Simulation summary

At the r²SCAN+rVV10 level, Re2V2S7Se in Pm shows a density of electronic states g(E) within roughly 0.4 eV on either side of the Fermi level of 0.526 states/eV per atom. According to PBE+D3(BJ), TiMoS2Se2 in P3m1, #156 ([11-20] axis strained uniaxially by +0.5%) (remark: doubtful: the average over energy may be far from the value at the Fermi level itself, and can even change the other way) has a density of electronic states g(E) within roughly 0.4 eV on either side of the Fermi level of 0.289 states/eV per atom. At the GGA-PBEsol level, ordered FeGe1.5Si0.5 in Fmm2, #42 ([001]–[010] shear strain: +1.5%) shows a density of electronic states g(E) within roughly 0.4 eV on either side of the Fermi level of 0.460 states/eV per atom, a maximum site-projected spin moment of 1.188 μ_B, an elastic strain energy of 1.240 meV/atom and a shear stress of 1.966 GPa. According to revPBE, MgVPBr in P4/mmm, #123 (remark: doubtful) has a density of electronic states g(E) within roughly 0.4 eV on either side of the Fermi level of 0.640 states/eV per atom. According to r²SCAN, SrInGe in Pnma, #62 has a density of electronic states g(E) within roughly 0.4 eV on either side of the Fermi level of 0.302 states/eV per atom. According to DFT-LDA, SnReS2Se2 in P3m1, #156 (-3% biaxial (0001) strain at constant perpendicular cell length) has a density of electronic states g(E) within roughly 0.4 eV on either side of the Fermi level of 0.533 states/eV per atom. At the GGA-PBE level, NiMn in P4/mmm, #123 (remark: doubtful: the run may have ended in a false, metastable or unconverged electronic or spin state) shows a density of electronic states g(E) within roughly 0.4 eV on either side of the Fermi level of 0.837 states/eV per atom and a maximum site-projected spin moment of 3.344 μ_B. According to GGA-PBE, Si3C2Ge in P3m1 has a density of electronic states g(E) within roughly 0.4 eV on either side of the Fermi level of 0.166 states/eV per atom. According to r²SCAN, TiSnS4 in C2/m, #12 has a density of electronic states g(E) within roughly 0.4 eV on either side of the Fermi level of 0.138 states/eV per atom. According to SCAN, Al6NP3Sb2 in P3m1, #156 has a density of electronic states g(E) within roughly 0.4 eV on either side of the Fermi level of 0.077 states/eV per atom. According to rSCAN, WCoSi in Amm2, #38 ([010] axis strained uniaxially by -1.6%) has a density of electronic states g(E) within roughly 0.4 eV on either side of the Fermi level of 0.544 states/eV per atom. At the DFT-LDA level, CoNb3S6 in P6322, #182 (+3% biaxial (0001) strain at constant perpendicular cell length) shows a density of electronic states g(E) within roughly 0.4 eV on either side of the Fermi level of 0.545 states/eV per atom. At the GGA-PBE level, Sr3HfRuO7 in I4mm (remark: doubtful) shows a density of electronic states g(E) within roughly 0.4 eV on either side of the Fermi level of 0.236 states/eV per atom. According to GGA-PBE, beta-copper(II) selenide ((001) biaxial strain, ε = +1.6%) has a density of electronic states g(E) within roughly 0.4 eV on either side of the Fermi level of 0.395 states/eV per atom. At the GGA-PBE level, Sr3TiRuO7 in I4mm, #107 (remark: doubtful) shows a density of electronic states g(E) within roughly 0.4 eV on either side of the Fermi level of 0.282 states/eV per atom and a maximum site-projected spin moment of 0.471 μ_B. At the PBE+D3(BJ) level, Mo3VS4Se4 in P3m1, #156 ((0001) biaxial strain, ε = +1%) shows a density of electronic states g(E) within roughly 0.4 eV on either side of the Fermi level of 0.143 states/eV per atom, a spin polarization ratio near the Fermi energy of -21.66 %, a maximum site-projected spin moment of 0.786 μ_B, an elastic strain energy of 2.613 meV/atom and a mean in-plane stress σ∥ (positive = tensile) of 2.293 GPa. According to GGA-PBE, Zr5AgSb3 in P63/mcm, #193 (uniaxially strained by +1.6% along [11-20], zero transverse strain) has a density of electronic states g(E) within roughly 0.4 eV on either side of the Fermi level of 0.672 states/eV per atom, an elastic strain energy of 3.399 meV/atom and a uniaxial tensile stress (negative in compression) of 3.112 GPa. At the vdW-DF2 level, Ni4Ag5Sn3 in P3m1, #156 (at a pressure of 6 GPa) shows a density of electronic states g(E) within roughly 0.4 eV on either side of the Fermi level of 0.485 states/eV per atom. At the GGA-PBEsol level, CrSb2 (chromium diantimonide) in Pnn2, #34 shows a density of electronic states g(E) within roughly 0.4 eV on either side of the Fermi level of 0.365 states/eV per atom and a maximum site-projected spin moment of 2.472 μ_B. In the lab, CrSb2 (orthorhombic marcasite, Pnnm) shows an ordered moment of 1.9 μB (for Cr, neutron diffraction). At the optB88-vdW level, WMo2ReS8 in Pmm2, #25 ([001] axis strained uniaxially by -0.75%) (remark: doubtful: the average over energy may be far from the value at the Fermi level itself, and can even change the other way) shows a density of electronic states g(E) within roughly 0.4 eV on either side of the Fermi level of 0.240 states/eV per atom. At the GGA-PBEsol level, Ni9Pt2Co in P4/mmm, #123 shows a density of electronic states g(E) within roughly 0.4 eV on either side of the Fermi level of 1.455 states/eV per atom, a spin polarization ratio near the Fermi energy of -63.20 % and a maximum site-projected spin moment of 1.910 μ_B. At the DFT-LDA level, ReVS4 in P-3m1, #164 shows a density of electronic states g(E) within roughly 0.4 eV on either side of the Fermi level of 0.763 states/eV per atom, a spin polarization ratio near the Fermi energy of -0.99 % and a maximum site-projected spin moment of 0.181 μ_B. According to GGA-PBEsol, Ta2SnPbS4 in P-6m2 (remark: doubtful) has a density of electronic states g(E) within roughly 0.4 eV on either side of the Fermi level of 0.316 states/eV per atom. At the GGA-PBE level, ordered Ta0.5Nb0.5O2 in P21/c, #14 ((010) biaxial strain, ε = -1.5%) shows a density of electronic states g(E) within roughly 0.4 eV on either side of the Fermi level of 0.421 states/eV per atom, an elastic strain energy of 4.514 meV/atom and a mean in-plane stress σ∥ (positive = tensile) of -3.916 GPa. According to r²SCAN, C14 Laves phase TiFe2 in P63/mmc (remark: doubtful) has a density of electronic states g(E) within roughly 0.4 eV on either side of the Fermi level of 0.717 states/eV per atom, a spin polarization ratio near the Fermi energy of -11.13 % and a maximum site-projected spin moment of 2.068 μ_B. In the lab, TiFe2 (P63/mmc) shows an ordered moment of 1.4 μB (for Fe, the largest, on the 6h site, at 4 K). At the r²SCAN level, TaC in P3m1 shows a density of electronic states g(E) within roughly 0.4 eV on either side of the Fermi level of 0.375 states/eV per atom. According to r²SCAN, ZrTaTi6Si8 in Pmm2, #25 (at a pressure of 12 GPa) has a density of electronic states g(E) within roughly 0.4 eV on either side of the Fermi level of 0.503 states/eV per atom. At the GGA-PBEsol level, TiMo4Cr3N8 in P3m1 (at 2 GPa) shows a density of electronic states g(E) within roughly 0.4 eV on either side of the Fermi level of 0.533 states/eV per atom. At the GGA-PBE level, Al8C3N4 in R-3m (at 5 GPa) shows a density of electronic states g(E) within roughly 0.4 eV on either side of the Fermi level of 0.095 states/eV per atom. At the r²SCAN+rVV10 level, Li6CoMnN4 in I222, #23 (+1.5% biaxial (001) strain at constant perpendicular cell length) (remark: doubtful) shows a density of electronic states g(E) within roughly 0.4 eV on either side of the Fermi level of 0.412 states/eV per atom. At the GGA-PBE level, PtNi3Si4 in Cmc21, #36 ([010] axis strained uniaxially by -0.8%) shows a density of electronic states g(E) within roughly 0.4 eV on either side of the Fermi level of 0.291 states/eV per atom, an elastic strain energy of 0.512 meV/atom and a uniaxial tensile stress (negative in compression) of -1.361 GPa. According to GGA-PBE, Na3PtO2 in P42/mnm (remark: doubtful) has a density of electronic states g(E) within roughly 0.4 eV on either side of the Fermi level of 0.740 states/eV per atom.